| Formula | Symmetry | Functional | Heat of formation [eV atom⁻¹] | experiment |
|---|---|---|---|---|
| Ti6Na2O13 | C2/m, No. 12 | optB86b-vdW | -3.07 | formation enthalpy -6320 kJ/mol (powder, 298.15 K, hydrofluoric acid solution calorimetry) |
| wurtzite-derived BeSiN2 | - | OFR2 | -1.28 | - |
| phenakite-type MoLi2O4 | - | rVV10 | -2.34 | formation enthalpy -1520 kJ/mol, or -2.251 eV/atom (298.15 K, National Bureau of Standards evaluation of thermochemical measurements) |
| livingstonite (HgSb4S8) | - | HSE06+D3 | -0.28 | - |
| Li2ZnGe | F-43m | PBE+D3 | -0.40 | - |
| B2 HfRu | Pm-3m | rVV10 | -0.79 | formation enthalpy -184 kJ/mol (by calorimetry) |
| Mn5Si3-type Zr5Si3 | P6_3/mcm, No. 193 | BEEF-vdW | -0.82 | formation enthalpy -576 kJ/mol (298 K) |
| NaSb | P2_1/c, No. 14 | HSE06 | -0.39 | formation enthalpy -62.75 kJ/mol (298.15 K, National Bureau of Standards selected value) |